Computed values

At the PBEsol level, MgTaRh2 (P4/mmm) shows a cell volume per atom of 15.4 Å³/atom.
At the SG4 level, Na2ScSbSe2S2 (P2/m, monoclinic) shows a cell volume per atom of 22.5 Å³/atom.
At the PET-OMat-S (machine-learned potential) level, ordered Mo0.5W0.5O3 (P4mm, tetragonal) shows a cell volume per atom of 14.3 Å³/atom.
According to PET-OMAD-S+D3(BJ) (machine-learned potential), Cu2HgGeTe2S2 (Pmn2_1, orthorhombic) has a cell volume per atom of 22.8 Å³/atom.
At the SevenNet-0 (machine-learned potential) level, Sr2Cu2ScAlN2 (Imma, orthorhombic) (remark: doubtful: it relaxed to a cell whose proportions differ from the given one's by over 8%) shows a cell volume per atom of 19.2 Å³/atom.
At the PBEsol level, Ta2MoWIr6Co6 (Imm2) shows a cell volume per atom of 13.1 Å³/atom.
At the PBEsol level, Y2ScN3 (P-3m1, trigonal) shows a cell volume per atom of 13.2 Å³/atom.
According to PET-OMat-S (machine-learned potential), PtInGa (F-43m) has a cell volume per atom of 20.6 Å³/atom.
According to r2SCAN, Mg3Pd2In (P4/mmm) has a cell volume per atom of 17.9 Å³/atom.
According to r2SCAN, Cd4HgTeSSe3 (Pm) has a cell volume per atom of 29.5 Å³/atom.
According to PBEsol, Ca3Ni7Si2 (R-3m) has a cell volume per atom of 14.3 Å³/atom.
According to vdW-DF2, In3GaAl4Sb8 (Pm, monoclinic) has a cell volume per atom of 35.1 Å³/atom.
According to PBEsol, Zr3Pt (Pm-3n) has a cell volume per atom of 19.5 Å³/atom.
At the SevenNet-0 (machine-learned potential) level, BaCa3Mg4Bi8 (I4mm, tetragonal) shows a cell volume per atom of 31.8 Å³/atom.
According to r2SCAN, ordered AlSb0.5P0.5 (P-4m2, tetragonal) has a cell volume per atom of 24.7 Å³/atom.
According to r2SCAN, Al2Ga2PAs2Sb (P1, triclinic) has a cell volume per atom of 23.6 Å³/atom.
According to SevenNet-0 (machine-learned potential), PbSnO3 (R-3) has a cell volume per atom of 18.7 Å³/atom. As measured, PbSnO3 (Fd-3m) has a volume of 15.39 Å³/atom (diffraction).
At the PBEsol level, Cu3SnSb (P2_1/m, monoclinic) shows a cell volume per atom of 16.7 Å³/atom.
According to EAM (force field), MoAu2 (Cmcm) has a cell volume per atom of 17.3 Å³/atom.
At the LDA level, HgZn2Te3 (Imm2, orthorhombic) shows a cell volume per atom of 29.3 Å³/atom.
At the PET-OMat-S (machine-learned potential) level, FeCo4Pd3B8 (P1, triclinic) shows a cell volume per atom of 8.8 Å³/atom.
According to MACE-MPA-0 (machine-learned potential), Cs3RbC4O4 (Amm2, orthorhombic) has a cell volume per atom of 21.6 Å³/atom.
At the r²SCAN+D3(BJ)-ATM level, Hf3RhPd2Al3 (P-62m, hexagonal) shows a cell volume per atom of 17.0 Å³/atom.
At the PBEsol level, In2SeS4 (I4/m, tetragonal) shows a cell volume per atom of 23.6 Å³/atom.